First-principles data

ordered HfS$_{0.5}$Se$_{1.5}$, nanosheet by r2SCAN => average nearest-neighbor distance ⟨d$_{NN}$⟩ 2.602 angstrom, distance between the outermost atomic planes 3.141 angstrom, cell parameter a 6.466 angstrom, b-axis lattice constant 7.468 angstrom, mean distance between the hafnium site and the 6 closest atoms 2.638 angstrom
olivine CoMgSiO$_4$ by PBE+U => maximum local spin moment 2.750 Bohr magnetons
MoP (P-6m2), -2% biaxial strain in the (10-10) plane by vdW-DF-cx => computed bandgap energy 0.00 eV [expt.: unstrained MoP (P-6m2): band gap = 0 eV (a metal, no gap)]
matlockite-type BaFCl by r2SCAN+D4 => computed bandgap energy 5.94 eV
tetragonal silicon disulfide (I$\bar{4}$2d) by r2SCAN => mean atomic volume 22.3 Å3/atom [expt.: volume = 21.34 Å³/atom (diffraction)]
trigonal AgPdVF$_6$ (silver palladium vanadium fluoride) (P31c) by PBE+U => maximum local spin moment 1.870 Bohr magnetons
trigonal Zn$_6$S$_5$Se (P3m1) by PBEsol => mean atomic volume 19.7 Å3/atom
rhombohedral ordered In$_{0.5}$Al$_{0.5}$Sb (R$\bar{3}$m) by MACE-MPA-0 (machine-learned potential) => mean atomic volume 26.3 Å3/atom
rhombohedral ZnCdGe$_2$O$_6$ (R3) by PBE => density 6.266 g/cc, average nearest-neighbor distance ⟨d$_{NN}$⟩ 1.953 angstrom, cell parameter a 5.125 angstrom, mean distance between the germanium site and the 6 closest atoms 1.938 angstrom
monoclinic HfSn$_2$TiO$_8$ (hafnium tin titanium oxide) (C2/m) by SevenNet-l3i5 (machine-learned potential) => mean atomic volume 12.2 Å3/atom
monoclinic Ti$_2$HfMoC$_4$ (titanium hafnium molybdenum carbide) (C2/m) by PET-OMAD-S (machine-learned potential) => lowest zone-center optical phonon frequency (negative if imaginary) 146.3 cm^-1
orthorhombic tantalum(V) oxide (Cmmm), uniaxial strain ∥ [010]: +2.4%, transverse dimensions constant by PW91 => computed bandgap energy 2.07 eV [expt.: unstrained Ta2O5 (phase not stated): band gap = 4.0 eV]
orthorhombic La$_2$NiO$_4$ (lanthanum nickel oxide) (Fmmm), (110) in-plane biaxial strain of +1.2% by PBEsol => mean atomic volume 13.1 Å3/atom [expt.: unstrained La2NiO4 (Cmce): volume = 13.46 Å³/atom (diffraction)]
cubic ScCo$_2$ intermetallic (Fd$\bar{3}$m) by PET-OMat-S (machine-learned potential) => longitudinal wave speed c$_L$ in a polycrystal 5.260 km/s, speed of sound (shear waves, polycrystal) 2.716 km/s, elastic Debye temperature θ$_D$ 379.2 K [expt.: Debye temperature = 457 K (MgCu2 type, calorimetric, extrapolated to 0 K)]
tetragonal Co$_2$Ir intermetallic (I4/mmm), external pressure of 5 GPa by PBE => net magnetization 0.00 μB/atom
trigonal ordered Ge$_{0.625}$Si$_{0.375}$ (P3m1), (0001) in-plane biaxial strain of +0.5% by PBEsol => computed bandgap energy 0.21 eV
fcc metallic rhodium by PBE (remark: doubtful) => bulk modulus 258 GPa [expt.: bulk modulus = 251 GPa (powder, 295 K, X-ray diffraction in a diamond anvil cell)]
trigonal GaBNP (P3m1) by MACE-MPA-0 (machine-learned potential) => mean atomic volume 12.2 Å3/atom
tetragonal FeAs$_2$F$_{12}$ (I$\bar{4}$2d) by r2SCAN => net magnetization 0.27 μB/atom
tetragonal Pb$_2$Ir$_2$O$_5$ (lead iridium oxide) (P4/mmm) by PW91 => density of electronic states g(E) within roughly 0.2 eV on either side of the Fermi level 0.668 states/eV per atom
rosiaite (lead metaantimonate) by MACE-MPA-0 (machine-learned potential) => mean atomic volume 15.3 Å3/atom [expt.: volume = 14.54 Å³/atom (diffraction)]
rhombohedral antimony(III) sulfide (R$\bar{3}$m) by PBE+D3 => lowest zone-center optical phonon frequency (negative if imaginary) 57.55 cm^-1
trigonal CdBeNI (P3m1), external pressure of 5 GPa by GW (G₀W₀@PBEsol) => computed minimum direct energy gap 1.547 eV
tetragonal Mg$_2$CdHg$_2$Te$_5$ (magnesium cadmium mercury telluride) (I$\bar{4}$m2) by LDA => formation energy from the elements -0.45 eV atom⁻¹
ZnAuScO4 (R3m) by PBEsol => mean atomic volume 12.6 Å3/atom
orthorhombic titanium orthosilicate (Cmmm) by PBEsol => mean atomic volume 9.1 Å3/atom
hexagonal TaMn$_6$Al$_3$As$_3$ (tantalum manganese aluminum arsenide) (P$\bar{6}$m2), (0001) in-plane biaxial strain of -1.2% by PBEsol => mean atomic volume 13.2 Å3/atom
orthorhombic MnFePtNi$_5$ intermetallic (Immm), uniaxial strain ∥ [001]: +2% by PBEsol => largest Ni–ligand distance in the first coordination shell 2.545 angstrom, average transverse strain -0.677 %
ThSb2 (P4/nmm), +0.75% biaxial strain in the (110) plane by r2SCAN (remark: without LO-TO splitting) => highest-frequency Γ mode without LO–TO splitting 140 cm^-1
tetragonal ordered Sc$_{0.5}$In$_{0.5}$N (P4/mmm) by PET-OMat-S (machine-learned potential) => C$_{44}$ 120.8 GPa
vanadium diselenide, nanosheet, biaxially strained in plane by +0.5% by PBE (remark: not the ground state) => computed bandgap energy 0.00 eV
hexagonal Zr$_3$Ti$_2$Si$_3$ (zirconium titanium silicide) (P6$_3$/mcm) by revTPSS => density of electronic states g(E) within roughly 0.4 eV on either side of the Fermi level 0.577 states/eV per atom